First-principles data

LiMn2InTe4 [I-42m, tetragonal] by rSCAN -> largest local magnetic moment (spin contribution) 4.303 μB
HfTiMoS6, freestanding sheet, on the lattice of HfSnMoS6 by HSE06 hybrid DFT -> largest local magnetic moment (spin contribution) 1.818 μB
LiMnO2 [P2/c, monoclinic], +4.5% shear strain between [001] and [010] by PBE+U -> largest local magnetic moment (spin contribution) 3.688 μB; vs observed: unstrained LiMnO2 (Pmmn): ordered moment = 3.69 μB (for Mn, 11 K, neutron powder diffraction)
TaMn2 [P63/mmc] by GGA-PBEsol (remark: doubtful) -> largest local magnetic moment (spin contribution) 0.210 μB
MgCoZn8O10 [P3m1, trigonal] by r2SCAN meta-GGA -> largest local magnetic moment (spin contribution) 2.640 μB
LiFeAs2O7 [C2, monoclinic] by PBE+U -> largest local magnetic moment (spin contribution) 4.340 μB; vs observed: ordered moment = 4.28 μB (for Fe, incommensurate spiral structure, neutron powder diffraction)
MgCoO2 [R-3m] by r2SCAN meta-GGA -> largest local magnetic moment (spin contribution) 2.661 μB
NiPt6Ge [P4/mmm] by GGA-PBEsol (remark: doubtful) -> largest local magnetic moment (spin contribution) 0.676 μB
VTe2, freestanding sheet, on the lattice of MoTe2 by DFT-LDA -> largest local magnetic moment (spin contribution) 0.612 μB
Li3Fe3TeO8 [R-3m, rhombohedral], -0.8% uniaxial strain along [0001] by GGA-PBEsol -> largest local magnetic moment (spin contribution) 3.743 μB, strain energy per atom 0.371 meV atom⁻¹, longitudinal stress in uniaxial tension (+) or compression (−) -1.029 GPa
MnBi2Te4, freestanding sheet by SCAN -> largest local magnetic moment (spin contribution) 4.324 μB
YCo2Si [P63/mmc, hexagonal] by GGA-PBE -> largest local magnetic moment (spin contribution) 0.000 μB
NaFeVO4 [Cmcm] by r2SCAN meta-GGA -> largest local magnetic moment (spin contribution) 3.630 μB
MnZn3SeTe3 [Amm2, orthorhombic] by HSE06 hybrid DFT -> largest local magnetic moment (spin contribution) 4.472 μB
KCrH3 [Pm-3m] by DFT-LDA -> largest local magnetic moment (spin contribution) 3.971 μB
Co2Ag2AlAs [P3m1, trigonal], +3% uniaxial strain along [0001] by GGA-PBE (remark: doubtful) -> largest local magnetic moment (spin contribution) 0.000 μB
CdMnSe2 [C2/m, monoclinic], +1% biaxial strain in the (010) plane by optB88-vdW -> largest local magnetic moment (spin contribution) 4.133 μB
VSe2, freestanding sheet by HSE06 hybrid DFT (remark: doubtful) -> largest local magnetic moment (spin contribution) 1.394 μB
Fe2SiO4 [Fmm2, orthorhombic], +6.75% shear strain between [010] and [100] by DFT-LDA -> largest local magnetic moment (spin contribution) 3.240 μB, strain energy per atom -3.791 meV atom⁻¹, τ 1.899 GPa; vs observed: unstrained Fe2SiO4 (Pnma): ordered moment = 4.41 μB (single crystal, for Fe, single-crystal neutron diffraction)
SrGdFe2O5 [Pmc21, orthorhombic] by PBE+U -> largest local magnetic moment (spin contribution) 6.830 μB
MgFeCr4O8 [Imm2, orthorhombic], +0.75% uniaxial strain along [100] by GGA-PBEsol -> largest local magnetic moment (spin contribution) 3.532 μB
beta-CrPO4 by HSEsol (remark: not the ground state) -> largest local magnetic moment (spin contribution) 2.894 μB; vs observed: ordered moment = 2.55 μB (for Cr, give or take 0.1, at 5 K, by neutron diffraction, on a powder)
EuMnS2 [Pnma, orthorhombic] by PBE+U -> largest local magnetic moment (spin contribution) 6.710 μB
KFeSe2 [C2/c, monoclinic], +1% biaxial strain in the (001) plane by GGA-PBEsol -> largest local magnetic moment (spin contribution) 2.636 μB, strain energy per atom 0.604 meV atom⁻¹, mean in-plane normal stress in the tension-positive convention 0.369 GPa; vs observed: unstrained KFeSe2 (C2/c): ordered moment = 3 μB (powder, for Fe, neutron diffraction)